Cs<sub>2</sub>LiTaTe<sub>4</sub> (Fddd, no. 70)
functional: r²SCAN+rVV10
mean atomic volume: 40.7 A^3/atom

BaLaMgRuO<sub>6</sub> (Pc, no. 7)
functional: DFT-r2SCAN
mean atomic volume: 12.7 A^3/atom

Ba<sub>2</sub>Zn<sub>3</sub>F<sub>10</sub> (C2/m, no. 12)
functional: r²SCAN+rVV10
mean atomic volume: 13.4 A^3/atom

Ca4Hf4O11 (Pm)
functional: DFT-r2SCAN
mean atomic volume: 13.4 A^3/atom

Sc<sub>5</sub>HfN<sub>6</sub> (C2/m, no. 12)
functional: DFT-r2SCAN
mean atomic volume: 11.4 A^3/atom

CoV<sub>2</sub>S<sub>4</sub> (C2/m, no. 12)
functional: DFT-r2SCAN
mean atomic volume: 16.2 A^3/atom

perovskite-type BPrRh3
functional: DFT-r2SCAN
mean atomic volume: 15.3 A^3/atom
expt.: volume 14.92 Å³/atom (diffraction)

YSc<sub>2</sub>S<sub>4</sub> (Cmcm, no. 63)
functional: DFT-r2SCAN
mean atomic volume: 20.3 A^3/atom

Pb<sub>4</sub>La<sub>2</sub>O<sub>7</sub> (P-1, no. 2)
functional: r²SCAN+rVV10
mean atomic volume: 19.4 A^3/atom
expt.: volume 19.57 Å³/atom (293 K, diffraction)

Zn<sub>3</sub>ScAlO<sub>6</sub> (R3m, no. 160)
functional: DFT-r2SCAN
mean atomic volume: 11.2 A^3/atom

BaMg<sub>4</sub>Pd (Pmma, no. 51)
functional: DFT-r2SCAN
mean atomic volume: 26.4 A^3/atom

Ga2AlAsSe3 (Cm)
functional: DFT-r2SCAN
mean atomic volume: 24.6 A^3/atom

Nb<sub>5</sub>Sb<sub>4</sub> (I4/m, no. 87)
functional: r²SCAN+rVV10
mean atomic volume: 21.2 A^3/atom
expt.: volume 21.02 Å³/atom (diffraction)

lithium zinc orthogermanate (Pmn2<sub>1</sub>, no. 31)
functional: r²SCANh
mean atomic volume: 10.6 A^3/atom

MgPd<sub>2</sub>In<sub>3</sub> (Cmcm, no. 63)
functional: DFT-r2SCAN
mean atomic volume: 20.8 A^3/atom

Ni<sub>7</sub>Be (Fm-3m, no. 225)
functional: DFT-r2SCAN
mean atomic volume: 10.2 A^3/atom

TaNb<sub>2</sub>Au (Cmmm, no. 65)
functional: DFT (LDA)
mean atomic volume: 16.9 A^3/atom

Li4La3Sb4 (Immm)
functional: r²SCAN+rVV10
mean atomic volume: 25.4 A^3/atom

Ca<sub>4</sub>SbAsO (I4mm, no. 107)
functional: DFT-r2SCAN
mean atomic volume: 24.3 A^3/atom

NdCuSn (P6<sub>3</sub>mc, no. 186)
functional: DFT-r2SCAN
mean atomic volume: 23.2 A^3/atom

Ba<sub>2</sub>CuOsO<sub>6</sub> (I4/mmm, no. 139)
functional: DFT-r2SCAN
mean atomic volume: 13.3 A^3/atom

KTiTaO<sub>5</sub> (Pnma, no. 62)
functional: r²SCANh
mean atomic volume: 14.0 A^3/atom

indium(II) oxide (Pm-3m, no. 221)
functional: DFT-r2SCAN
mean atomic volume: 13.8 A^3/atom

Ca5Te4S (I-4m2)
functional: HSEsol
mean atomic volume: 37.3 A^3/atom

half-Heusler ScRhTe
functional: r²SCAN+rVV10
mean atomic volume: 20.4 A^3/atom

chalcopyrite BeSiSb<sub>2</sub>
functional: HSE06+D3
mean atomic volume: 23.2 A^3/atom

Y<sub>4</sub>AgZn<sub>3</sub> (R-3m, no. 166)
functional: r²SCAN+rVV10
mean atomic volume: 22.6 A^3/atom

AgCdGaTe<sub>3</sub> (C222<sub>1</sub>, no. 20)
functional: r²SCAN+rVV10
mean atomic volume: 31.6 A^3/atom

Mg<sub>3</sub>CdS<sub>4</sub> (P-43m, no. 215)
functional: r²SCAN+rVV10
mean atomic volume: 23.0 A^3/atom

Sc2GeTe4 (R-3m)
functional: vdW-DF3-opt2
mean atomic volume: 28.7 A^3/atom

Zr<sub>5</sub>N<sub>6</sub> (C2/m, no. 12)
functional: DFT-r2SCAN
mean atomic volume: 12.9 A^3/atom

Mg<sub>3</sub>ZnTe<sub>4</sub> (I-42m, no. 121)
functional: HSEsol
mean atomic volume: 31.9 A^3/atom